When SnGeSi6 (P-42m, #111) (at 3 gigapascals) is calculated with PBE0, the calculated band gap is 1.36 eV.
When HfZrTi2Si4 (Pm, #6) is calculated with DFT-PBEsol, the calculated band gap is 0.00 eV.
When CaZnO2 (P3m1, #156) (biaxial ε∥ = -1.5%, (11-20) plane) is calculated with DFT (LDA), the calculated band gap is 1.61 eV.
We ran HSE06@PBE on MgZnCl4 (P-4m2) (+1% uniaxial strain along [110]) and found that its calculated band gap is 5.62 eV.
When Ga7AlP2As6 (R3) is calculated with DFT (LDA), the calculated band gap is 0.00 eV.
We ran GW (G₀W₀@PBE) on WO3 (Pm-3m, #221) and found that its calculated band gap is 1.00 eV. Experimentally, WO3 (phase not stated) has a band gap of 2.8 eV (orthorhombic).
When NiSi2 (Fm-3m) is calculated with LAK, the calculated band gap is 0.00 eV.
When orthorhombic ZnGeN2 is calculated with B3LYP, the calculated band gap is 3.37 eV. In the lab, ZnGeN2 (Pna21) shows a band gap of 3.2 eV (powder, diffuse reflectance at room temperature).
We ran DFT-PBEsol on ZrPtNi2Si4 (Pm, #6) and found that its calculated band gap is 0.00 eV.
We ran DFT-PBE on Li6In5Al (P3m1, #156) and found that its calculated band gap is 0.00 eV.
We ran DFT-r2SCAN on CoPdMn (P-3m1, #164) (remark: not the ground state) and found that its calculated band gap is 0.00 eV.
We ran DFT (LDA) on CsCaH3 (Pm-3m) and found that its calculated band gap is 2.67 eV.
When WMoS2Se2 (Pm, #6) (biaxial ε∥ = +2%, (001) plane) is calculated with rev-vdW-DF2, the calculated band gap is 0.59 eV. In experiments on WMoS2Se2 (alloy, P63/mmc), the optical gap is 1.74 eV (nanostructure, UV-Vis absorbance).
When GaAs is calculated with PBE+D3(BJ), the calculated band gap is 0.39 eV. In the lab, it shows a band gap of 1.35 eV (cubic).
We ran HSE06@PBE on SnSi5 (I-4m2, #119) (-1.2% [100] uniaxial strain) and found that its calculated band gap is 0.76 eV.
When Ge2Y2Te5 (P-3m1) (+1.5% biaxial strain in the (0001) plane) is calculated with rVV10, the calculated band gap is 0.75 eV.